wurtzite AlP, at 1.5 GPa by GFN1-xTB (tight binding) => volume 21.1 Å³ per atom
Ta4W2Mo3 (P-3m1) by EAM (force field) => shear modulus (Hill average) 99.78 GPa, Young's modulus (Hill average) 261.8 GPa, elastic constant C11 372.8 GPa, elastic constant C12 168.4 GPa, elastic constant C13 158.3 GPa, elastic constant C33 375.0 GPa
Cd2Ge2PSbAs2 (C2) by SevenNet-l3i5 (machine-learned potential) => bulk modulus 49 GPa
Cd2InN (P63/mmc) by DFT-PBEsol => energy of formation 0.41 eV per atom
V-Ni compound VNi5 (C2/m) by DFT-r2SCAN (remark: without LO-TO splitting) => top optical phonon 284 cm⁻¹
ZnSiO3 (Amm2) by DFT-HSE06 => computed band gap 4.86 eV
Pt-Au compound PtAu (P4/nmm) by r²SCAN+SOC => computed band gap 0.00 eV [experiment: Au0.5Pt0.5 (alloy): band gap 0 eV (metallic, no gap)]
TaNb3C4 (I4/mmm) by WC => density of states within about 0.4 eV of the Fermi level 0.358 states/eV per atom
Fe-Co compound Fe2Co3 (I4/mmm) by DFT-r2SCAN => energy of formation -0.19 eV per atom
Mg-Rh-Ga compound MgRh2Ga (Fm-3m) by WC => density of states within about 0.2 eV of the Fermi level 0.299 states/eV per atom, mean Fermi velocity 7.590 10⁵ m/s
CsVCl6 (F-43m) by MACE-MPA-0 (machine-learned potential) => bulk modulus 2 GPa
Co2GaGe (Fm-3m) by DFT-HSE06 => lowest optical phonon at the zone centre (negative if imaginary) 202.1 cm⁻¹
GeC (R3m), on the lattice of SiC by DD-r²SCANH => computed smallest direct gap 4.885 eV
Pd-Au-In compound PdAuIn2 (P4/mmm), at 10 GPa by PBEsol+SOC => density of states within about 0.2 eV of the Fermi level 0.248 states/eV per atom, mean Fermi velocity 10.85 10⁵ m/s
Rb2CdCl2Br2 (I4/mmm) by DFT-HSE06 => computed smallest direct gap 4.245 eV, shear modulus (Hill average) 7.76 GPa, Young's modulus (Hill average) 20.34 GPa, elastic constant C11 35.03 GPa, elastic constant C12 8.80 GPa, elastic constant C13 10.66 GPa
iron oxide (Fe2O3) (R-3c) by HSE03 => volume 8.7 Å³ per atom [experiment: volume 10.06 Å³/atom (diffraction)]
HfSn3O8 (Pmmm) by r²SCAN+D3(BJ) => energy of formation -2.39 eV per atom
Na2ScSbTe4 (P2/m) by DFT-r2SCAN => lowest optical phonon at the zone centre (negative if imaginary) 48.52 cm⁻¹, mean electronic relative permittivity 10.60, long-wavelength refractive index (mean over directions) 3.255
Cs2SeI4 (I4/mmm) by DFT-r2SCAN => volume 52.8 Å³ per atom
LaTlSSe (P-6m2), in the YTlSSe lattice by DFT-HSE06 => computed band gap 1.97 eV
ScGeSbTe4 (R3m) by r²SCAN+rVV10 => lattice constant a 4.172 Å, lattice constant c 41.93 Å, density 5.909 g/cm³, mean distance to the nearest neighbour 2.895 Å
K2LiBi (Cmcm) by WC => mean electron mass 0.10 electron masses
W (Pm-3n), ε_biax = -2.4% in the (110) plane by DFT-r2SCAN => density 19.43 g/cm³, mean distance to the nearest neighbour 2.571 Å, shortest distance from W to its first shell of neighbours 2.466 Å, longest distance from W to its first shell of neighbours 3.127 Å, strain normal to the (110) plane 2.288 % [experiment: unstrained W (β (A15, Cr3Si type), Pm-3n): density 19.1 g/cm³ (pycnometric)]
Rb-Li-Bi compound Rb2LiBi (Cmcm) by DFT-r2SCAN (remark: without LO-TO splitting) => top optical phonon 412 cm⁻¹